DFT results

formula	space group	system	theory	result	expt.
CuAu-ordered Ga2PAs	-	-3% isotropic strain within the (001) plane	PBEsol	c33 147.0 GPa; c44 60.43 GPa; energy difference ΔE with respect to the unstrained lattice 17.26 meV atom⁻¹; average in-plane normal stress (+ tensile, − compressive) -4.305 GPa; Poisson's ratio (Hill) 0.274; polycrystalline longitudinal elastic wave velocity v_l 5.595 km/s	-
wurtzite ZnO	P63mc	uniaxial strain ε = +1.5% along [0001]	PBEsol	c33 227.7 GPa; c44 34.98 GPa; energy difference ΔE with respect to the unstrained lattice 0.988 meV atom⁻¹; stress along the uniaxial loading direction (positive for tension) 2.239 GPa; Poisson's ratio (Hill) 0.371; polycrystalline longitudinal elastic wave velocity v_l 5.881 km/s	unstrained ZnO (P63mc): C33 210.9 GPa (single crystal), longitudinal speed of sound 6350 m/s; unstrained ZnO (hexagonal, P63mc): C44 44 GPa; unstrained ZnO (zincite, P63mc): Poisson's ratio 0.357
chalcopyrite AgInS2	I-42d	-	PBEsol	c33 75.18 GPa; c44 23.09 GPa; Poisson's ratio (Hill) 0.381; polycrystalline longitudinal elastic wave velocity v_l 4.122 km/s; transverse sound velocity v_t of the polycrystalline aggregate 1.806 km/s; elastic Debye temperature θ_D 210.9 K	Debye temperature 201 K (chalcopyrite)
α-NiS	-	-	PBEsol	c33 246.1 GPa; c44 10.95 GPa; Drude ħω_p (rms average over x, y and z) 4.690 eV; unscreened plasma energy in the basal plane 4.013 eV; c-axis Drude plasma frequency 5.811 eV; bulk resistivity × MFP, directional mean 10.26 10⁻¹⁶ Ω m²	-
BN	P-6m2	+3% biaxial strain in the (0001) plane	rev-vdW-DF2	c33 33.66 GPa; c44 20.20 GPa; energy difference ΔE with respect to the unstrained lattice 49.58 meV atom⁻¹; average in-plane normal stress (+ tensile, − compressive) 27.98 GPa; Poisson's ratio (Hill) 0.140	unstrained BN (cubic, F-43m): Poisson's ratio 0.12
ilmenite-type MgSiO3	-	-	PBEsol	c33 352.2 GPa; c44 102.8 GPa; Poisson's ratio (Hill) 0.242; polycrystalline longitudinal elastic wave velocity v_l 9.901 km/s; transverse sound velocity v_t of the polycrystalline aggregate 5.773 km/s; elastic Debye temperature θ_D 922.2 K	C33 382 GPa (ilmenite, single crystal), C44 106 GPa (ilmenite structure, 298 K), Poisson's ratio 0.24 (akimotoite), longitudinal speed of sound 10.01 km/s (Brillouin scattering), transverse speed of sound 5.89 km/s (ilmenite, 298 K, isotropic average from elastic moduli), Debye temperature 943 K (ilmenite, 298 K, from elastic constants, from room-temperature elastic moduli)
BAlP2	R3m	-	PBEsol	c33 282.6 GPa; c44 61.07 GPa; Poisson's ratio (Hill) 0.227; H_V (empirical estimate) 10.90 GPa; polycrystalline longitudinal elastic wave velocity v_l 8.835 km/s; transverse sound velocity v_t of the polycrystalline aggregate 5.250 km/s	-
Ta2WCN2	P3m1	-	r2SCAN	c33 882.4 GPa; c44 259.4 GPa; Poisson's ratio (Hill) 0.215; polycrystalline longitudinal elastic wave velocity v_l 6.863 km/s; transverse sound velocity v_t of the polycrystalline aggregate 4.135 km/s; elastic Debye temperature θ_D 618.0 K	-
tetragonal LaMgBN	P4/nmm	-	r2SCAN	c33 252.8 GPa; c44 56.31 GPa; Poisson's ratio (Hill) 0.250	-
rhombohedral GaBAsSb	R3m	+2.4% isotropic strain within the (0001) plane	PBEsol	c33 175.2 GPa; c44 48.72 GPa; energy difference ΔE with respect to the unstrained lattice 12.84 meV atom⁻¹; average in-plane normal stress (+ tensile, − compressive) 4.261 GPa; Poisson's ratio (Hill) 0.187; polycrystalline longitudinal elastic wave velocity v_l 5.110 km/s	-
tetragonal MoSiAs	P4/nmm	-	PBE	c33 271.2 GPa; c44 87.51 GPa; Poisson's ratio (Hill) 0.278; polycrystalline longitudinal elastic wave velocity v_l 6.198 km/s; transverse sound velocity v_t of the polycrystalline aggregate 3.439 km/s; elastic Debye temperature θ_D 456.6 K	-
rhombohedral LiInSe2	R-3m	-	PBE	c33 62.56 GPa; c44 24.23 GPa; Poisson's ratio (Hill) 0.216; polycrystalline longitudinal elastic wave velocity v_l 3.929 km/s; transverse sound velocity v_t of the polycrystalline aggregate 2.365 km/s; elastic Debye temperature θ_D 276.2 K	LiInSe2 (Pna21): Debye temperature 265 K (calorimetric, adiabatic microcalorimetry from 2 K)